DFT results

According to DFT (r2SCAN), Ba2PF in P4/nmm has a volume of 28.9 Å³ per atom. At the DFT (r2SCAN) level, VCrGe2 in P21 shows a volume of 14.4 Å³ per atom. At the DFT (r2SCAN) level, MoSi3 in Pmma shows a volume of 15.5 Å³ per atom. According to DFT (r2SCAN), ZrGaSi2 in I4/mmm has a volume of 16.1 Å³ per atom. According to DFT-PBEsol, Ti5Fe3C in P4/mmm has a volume of 12.5 Å³ per atom. According to r²SCAN+rVV10, TiAuP in Pnma has a volume of 16.1 Å³ per atom. At the r²SCAN+rVV10 level, Sc2SbTe5 in P2/m shows a volume of 31.1 Å³ per atom. According to r²SCAN+rVV10, Mg4InPSe4 in P3m1 has a volume of 21.4 Å³ per atom. At the DFT (r2SCAN) level, Sr3As2 (strontium arsenide) in Pnma shows a volume of 32.4 Å³ per atom. According to DFT (r2SCAN), Be3NiO5 in Cmc21 has a volume of 7.5 Å³ per atom. At the r²SCAN+rVV10 level, NbNiP2 in P-3m1 shows a volume of 14.0 Å³ per atom. When NbNiP2 (Pnma) is measured, the volume is 13.78 Å³/atom (diffraction). At the r²SCAN+rVV10 level, LaBiSnS5 in P2/m shows a volume of 22.2 Å³ per atom. According to DFT (r2SCAN), VWSi2 in Ibam has a volume of 13.5 Å³ per atom. At the DFT (r2SCAN) level, CuReN2 in P63/mmc shows a volume of 10.7 Å³ per atom. At the DFT (r2SCAN) level, Ti4MnIn3 in P4/mmm shows a volume of 18.6 Å³ per atom. At the DFT (r2SCAN) level, Zr2TiN4 in R-3m shows a volume of 11.6 Å³ per atom.